DFT (PBEsol) gives CoCd4 (I4/m, No. 87) ((001) plane strained biaxially by +2.25%) (remark: without LO-TO splitting) a highest optical phonon frequency at Γ of 206 1/cm.
DFT (r2SCAN) predicts that MgBeZnSe3 (P3m1) (+3.6% shear strain between [1-100] and [0001]) (remark: without LO-TO splitting) has a highest optical phonon frequency at Γ of 517 1/cm.
In experiments on unstrained Ga2S3 (Cc), the highest zone-centre phonon is 407 cm⁻¹ (powder, Raman scattering). DFT (PBEsol) gives hexagonal Ga2S3 ((11-20) plane strained biaxially by +2%) (remark: without LO-TO splitting) a highest optical phonon frequency at Γ of 392 1/cm.
PET-MAD-S 1.6 (machine-learned potential) predicts that SnMgF6 (Fm-3m, No. 225) (remark: without LO-TO splitting) has a highest optical phonon frequency at Γ of 663 1/cm.
DFT (PBEsol) predicts that AlGa2BP4 (R3m, No. 160) ((11-20) plane strained biaxially by -0.75%) (remark: without LO-TO splitting) has a highest optical phonon frequency at Γ of 727 1/cm.
HISS predicts that PbPd5 (C2/m, No. 12) (remark: without LO-TO splitting) has a highest optical phonon frequency at Γ of 203 1/cm.
DFT (PBEsol) gives Zn2Pt2Rh2MoNb (C222, No. 21) (remark: without LO-TO splitting) a highest optical phonon frequency at Γ of 253 1/cm.
DFT (PBEsol) predicts that NbSi2C3 (I-4m2) (remark: without LO-TO splitting) has a highest optical phonon frequency at Γ of 777 1/cm.
DFT (r2SCAN) gives CdBaOPo (P63mc, No. 186) (remark: without LO-TO splitting) a highest optical phonon frequency at Γ of 492 1/cm.
DFT (PBEsol) gives CuF3 (P6322, No. 182) (-3% (10-10) biaxial strain, out-of-plane dimension fixed) (remark: without LO-TO splitting) a highest optical phonon frequency at Γ of 560 1/cm.
DFT (r2SCAN) predicts that Pb4CdS3Se2 (I4mm) (+2.25% biaxial strain in the (110) plane) (remark: without LO-TO splitting) has a highest optical phonon frequency at Γ of 221 1/cm.
PET-MAD-S 1.6 (machine-learned potential) predicts that Ga2Sc3N5 (C2/m, No. 12) (remark: without LO-TO splitting) has a highest optical phonon frequency at Γ of 648 1/cm.
DFT (PBEsol) predicts that NbTa2N3 (Amm2, No. 38) (remark: without LO-TO splitting) has a highest optical phonon frequency at Γ of 591 1/cm.
DFT (LDA) gives SnBi2PbO6 (R3, No. 146) (remark: without LO-TO splitting) a highest optical phonon frequency at Γ of 550 1/cm.
MACE-MPA-0 (machine-learned potential) predicts that GaInAs2 (Cm, No. 8) (+1.5% (001) biaxial strain, out-of-plane dimension fixed) (remark: without LO-TO splitting) has a highest optical phonon frequency at Γ of 226 1/cm.
hybrid DFT (HSE06) predicts that Sn2Ru2LaCa (P4mm, No. 99) ((001) plane strained biaxially by +4.5%) (remark: without LO-TO splitting) has a highest optical phonon frequency at Γ of 201 1/cm.